Simulation summary

orthorhombic Hf2 O8 Si1 Ti1 (Cmm2) was studied in LDA+U, where its volume equals 10.5 Å³ per atom.
Within SevenNet-0 (machine-learned potential), rhombohedral F6 Na1 Rh1 (R-3) (remark: doubtful: it relaxed to a cell whose proportions differ from the given one's by over 8%) is found to have a volume of 15.8 Å³ per atom.
tetragonal Ge2 Hf1 O8 Zr1 (I-4) was studied in PBEsol, where its formation energy equals -2.66 eV per atom.
Within PBEsol, rhombohedral Cd4 S1 Te4 Zn1 (R3m) (remark: doubtful: the gap is so narrow that the bands may be inverted) is found to have an electron effective mass of 0.06 electron masses.
Within BEEF-vdW, trigonal Pt5 Se6 Te4 (P3m1) (under 1 GPa pressure) is found to have a density of states within about 0.4 eV of the Fermi level of 0.362 states/eV per atom.
As measured, unstrained OsB2 (orthorhombic, Pmmn) has a band gap of 0 eV (metallic, no gap). Within AM05, orthorhombic OsB2 (Pmmn) (+2% biaxial strain in the (001) plane, other dimensions held) is found to have a calculated band gap of 0.00 eV.
AlBP2 (P3m1) (at 6 GPa) was studied in PBEsol (remark: without LO-TO splitting), where its highest zone-center phonon equals 724 cm⁻¹.
Within r2SCAN, orthorhombic Al1 As1 In1 Sb1 (Pmm2) (-2.4% equibiaxial strain in (100)) is found to have a calculated band gap of 0.79 eV.
Within HSE06, tetragonal Al4 Ga1 P5 (I-4m2) (in the GaAl4As5 lattice) is found to have a calculated band gap of 2.45 eV.
Within r2SCAN, orthorhombic B4 W3 Zr1 (Pmm2) is found to have an electron-phonon coupling constant λ of 0.546 and an electrons' mean free path at 300 K of 5.997 nm.
Within r2SCAN, Ge5S3Se2 (C2/m) is found to have a volume of 20.7 Å³ per atom.
rhombohedral Se1 Te2 (R3m) (under 1 GPa pressure) was studied in HSE06+D3(BJ), where its calculated smallest direct gap equals 0.889 eV.
tetragonal B3 In2 N5 (I-4m2) was studied in HSE06 (remark: without LO-TO splitting), where its highest zone-center phonon equals 1071 cm⁻¹.
Within LDA, monoclinic Ca1 Ga1 H5 (P21) (+1% equibiaxial strain in (001)) is found to have an energy relative to the unstrained cell of 0.395 meV/atom and a mean in-plane stress, positive in tension of 0.971 GPa.
Within PBEsol, rhombohedral Au1 K3 S2 (R-3c) is found to have an electron effective mass of 0.53 electron masses.
Within SCAN, MgZrZn (P4/nmm) (+3.6% biaxial strain in the (001) plane) is found to have a calculated band gap of 0.00 eV.
triclinic Ba1 Hf1 Se3 (P-1) was studied in PET-MAD-S 1.6 (machine-learned potential), where its lowest optical phonon at the zone centre (negative if imaginary) equals 30.71 cm⁻¹.
Within DD-RSH-CAM+SOC, orthorhombic Ca2 S1 Se2 Sr1 (Immm) is found to have a calculated smallest direct gap of 4.218 eV.
As measured, unstrained TiO2 (P42/mnm) has a volume of 10.41 Å³/atom (diffraction). Within GFN1-xTB (tight binding), TiO2-II (Pbcn) (uniaxial [010] strain of -1.2%) is found to have a volume of 9.1 Å³ per atom.
Within SOGGA, PbGe8Si3 (P3m1) (+2.25% shear strain between [1-100] and [11-20]) is found to have an energy relative to the unstrained cell of 1.121 meV/atom and a shear stress of 0.778 GPa.
Within PBEsol, cubic Co1 Hf1 Mn1 Rh1 (F-43m) is found to have a volume of 14.3 Å³ per atom.
orthorhombic Mg1 Pb2 Se2 Te1 (Immm) was studied in GW (G₀W₀@r2SCAN), where its calculated smallest direct gap equals 1.850 eV.
tetragonal Mg1 O3 Zn2 (I4/mmm) (-0.8% equibiaxial strain in (001)) was studied in PET-MAD-S 1.6 (machine-learned potential), where its volume equals 9.5 Å³ per atom.
tetragonal Al1 Ca1 Li2 S4 (I-42m) was studied in HSE06 (remark: doubtful: it includes the strain energy of another functional's geometry), where its formation energy equals -1.32 eV per atom.